Calculated properties

Calculations on Zn4Sn3RuP16O48 (P1) with r2SCAN yield a calculated band gap of 2.26 eV. Calculations on As2Se2S (C2/m) with HSE06 yield a calculated band gap of 1.11 eV. As measured, As2Se2S (amorphous) has an optical gap of 1.94 eV. With HSE06, we obtain for Bi3O2Se3 (I4/mmm) a calculated band gap of 0.89 eV. Calculations on 4H-SiC with an optimally tuned hybrid yield a calculated band gap of 3.44 eV. Experimentally, SiC (P63mc) has a band gap of 3.1 eV (4H, 298 K). With HSE06, we obtain for CsAsSe3 (P21) a calculated band gap of 2.15 eV. With HSE06+D3, we obtain for BaSn3S4 (P21/m) a calculated band gap of 1.08 eV. Calculations on RbNb3O8 (P21/m) with DD-r2SCANH with spin-orbit coupling yield a calculated band gap of 6.22 eV. With r2SCAN, we obtain for rock-salt YP a calculated band gap of 0.00 eV. As measured, it has a band gap of 1.0 eV. With HSE06, we obtain for Ga11RuSe30 (P1) a calculated band gap of 1.44 eV. Calculations on ZnBeGe2N4 (Pc) with HSE06 yield a calculated band gap of 4.02 eV. Calculations on RuNb7Si8O32 (I-42m) with HSE06 yield a calculated band gap of 0.00 eV. Calculations on Cu8Be15Ga8SnTe32 (P-4) with HSEsol yield a calculated band gap of 0.80 eV. Calculations on MgIn11W12O48 (Amm2) with r2SCAN+U yield a calculated band gap of 1.50 eV. With HSE06, we obtain for Sb8Se3 (R-3m) a calculated band gap of 0.00 eV. With HSE06, we obtain for Mg3ZnS4 (P-43m) a calculated band gap of 4.08 eV. With HSE06, we obtain for SrLaN2 (C2/m) a calculated band gap of 0.11 eV. With r2SCANh, we obtain for Sr7Mg16CdP16 (Cm) (spin-restricted) a calculated band gap of 1.89 eV. With evGW0, we obtain for Al2SiTe (I-42d) a calculated band gap of 1.91 eV. Calculations on Hg2CdZnS4 (I-42m) with DD-r2SCANH with spin-orbit coupling yield a calculated band gap of 1.53 eV. With HSE06, we obtain for Ba4CeO6 (R-3c) a calculated band gap of 4.16 eV. With GW (G0W0@r2SCAN), we obtain for CaMgTi2O6 (R3) a calculated band gap of 5.83 eV. Calculations on Zr15TiO32 (P1) with G0W0 with spin-orbit coupling yield a calculated band gap of 4.96 eV. With HSE06, we obtain for CaIrO3-type Al2O3 (Cmcm) a calculated band gap of 6.55 eV. As measured, Al2O3 (phase not stated) has a band gap of 8.7 eV (approximate value). Calculations on CeAu2In (Fm-3m) with r2SCAN yield a calculated band gap of 0.00 eV. With HSE06+D3, we obtain for Cu2In2Te3S (C2) a calculated band gap of 1.16 eV. Calculations on zircon-type LuVO4 (I41/amd) with an optimally tuned hybrid with spin-orbit coupling yield a calculated band gap of 5.11 eV. In experiments on it, the band gap is 3.79 eV (normal-incidence reflectance maximum). Calculations on Ag16Hg7Sn8VSe32 (P1) with HSE06 yield a calculated band gap of 0.33 eV. Calculations on Sr4GeAs4 (P-43n) with HSE06 yield a calculated band gap of 1.41 eV. Calculations on MgHg2CdSe4 (I-42m) with HSE06 yield a calculated band gap of 1.13 eV. With HSE06, we obtain for InGaSnTe (Cc) a calculated band gap of 0.46 eV. Calculations on Mg8Hg7PbSi16As32 (I-4) with HSEsol yield a calculated band gap of 0.57 eV. With HSE06, we obtain for β-NaFeO2-type LiInSe2 a calculated band gap of 2.66 eV. As measured, it has a band gap of 2.83 eV (298 K).